Computed values

Calculations on GaNF (space group C2/m) with r²SCAN0 yield a theoretical smallest direct gap of 5.062 eV. Calculations on calcium oxide (CaO2) (space group C2/c, no. 15) with r2SCAN meta-GGA yield a theoretical smallest direct gap of 3.566 eV. With HSE06+D3, we obtain for ordered In0.625Ga0.375Se0.875S0.125 (space group P3m1, no. 156) ((0001)-plane biaxial strain: +0.8%) a theoretical smallest direct gap of 1.181 eV, an energy relative to the unstrained cell of 0.839 meV/atom and a mean in-plane stress, positive in tension of 0.698 GPa. With DFT-LDA, we obtain for C8H4Cl2N2 (space group C2/c, no. 15) (at 4 GPa) a theoretical smallest direct gap of 2.273 eV. With HSE06 hybrid DFT, we obtain for silver copper sulfide (Ag3CuS2) (space group I41/a, no. 88) (+1.6% (001) biaxial strain, out-of-plane dimension fixed) a theoretical smallest direct gap of 2.045 eV and a median energy of the optical transitions of 5.001 eV. When unstrained Ag3CuS2 (tetragonal, I41/amd) is measured, the band gap is 1.05 eV (298 K, direct, approximate value). Calculations on orthorhombic ZnGeN2 with TM yield a theoretical smallest direct gap of 1.864 eV. Experimentally, it has a band gap of 3.4 eV (direct). With HSE06@PBE, we obtain for ordered Al0.25Ga0.75P0.5As0.5 (space group Cm, no. 8) a theoretical smallest direct gap of 2.073 eV. With DFT (PBEsol), we obtain for ordered Mg0.5Hg0.5S (space group Cm, no. 8) ((001)-plane biaxial strain: +1%) a theoretical smallest direct gap of 1.054 eV. With HSE12, we obtain for the Al-Sn compound Al6Sn5 (space group R-3c, no. 167) a theoretical smallest direct gap of 0.706 eV. With HSE06 hybrid DFT, we obtain for Pb2BO3Br (space group P321) a theoretical smallest direct gap of 4.429 eV, a shear modulus (Hill average) of 14.63 GPa, a Young's modulus (Hill average) of 37.96 GPa, an elastic constant C11 of 71.15 GPa, an elastic constant C12 of 38.11 GPa and an elastic constant C13 of 13.70 GPa. Experimentally, Pb2BO3Br (P321) has a band gap of 3.33 eV (UV absorption edge). With B1WC, we obtain for lead magnesium fluoride (PbMgF4) (space group Cmcm, no. 63) a theoretical smallest direct gap of 6.482 eV. With HSE06 hybrid DFT, we obtain for Ag6AsPO8 (space group R3, no. 146) (remark: doubtful) a theoretical smallest direct gap of 1.637 eV.